First-principles data

formula  symmetry  case  theory  remark  atomic volume [Å3/atom]  experiment
rhombohedral CaMgPt$_3$O$_8$  R3m  -  LDA  -  12.1  -
monoclinic WMo$_2$Ni$_2$  C2/m  uniaxial [100] strain of -2%  PET-OMat-S (machine-learned potential)  -  13.8  -
monoclinic BaSr$_2$Sn$_3$O$_6$  C2  biaxially strained by -2.4% in the (001) plane  LDA  -  16.2  -
hexagonal cadmium sulphide  P6$_3$mc  biaxially strained by +1% in the (10-10) plane  PBE  -  26.4  unstrained CdS (F-43m): volume 24.81 Å³/atom (diffraction)
hexagonal AlMoCo$_6$  P-6m2  -  EAM (force field)  -  12.3  -
orthorhombic ZrVSi$_2$  Pmmm  -  PBE  -  15.6  -
mohite (dicopper tin trisulfide)  -  uniaxial [010] strain of -2.4%  MACE-MPA-0 (machine-learned potential)  -  20.2  unstrained Cu2SnS3 (Cc): volume 20.11 Å³/atom (diffraction)
orthorhombic Ni$_4$Pd  Immm  -  EAM (force field)  -  11.8  -
cubic Mn$_3$Ga  Fm-3m  -  r2SCAN  not the ground state; doubtful  14.5  -
tetragonal Lu$_2$AsPO$_8$  I-4m2  -  PBEsol  -  11.8  -
monoclinic Y$_2$HfTiO$_7$  Cm  biaxially strained by -3% in the (010) plane  PBE  -  15.5  -
ScGaBiAlO6  R3  -  PBE  -  11.3  -
tetragonal ordered Ge$_{0.5}$Si$_{2.5}$N$_4$  I-4  biaxially strained by +2.25% in the (100) plane  PBE  -  10.3  -
trigonal GaInB$_2$N$_4$  P3m1  -  rev-vdW-DF2  -  10.2  -
Cd2HgZn2S5  Cm  -  Stillinger-Weber (force field)  -  22.8  -
Ru2Co3Ni5  P-6m2  -  SevenNet-0 (machine-learned potential)  -  11.6  -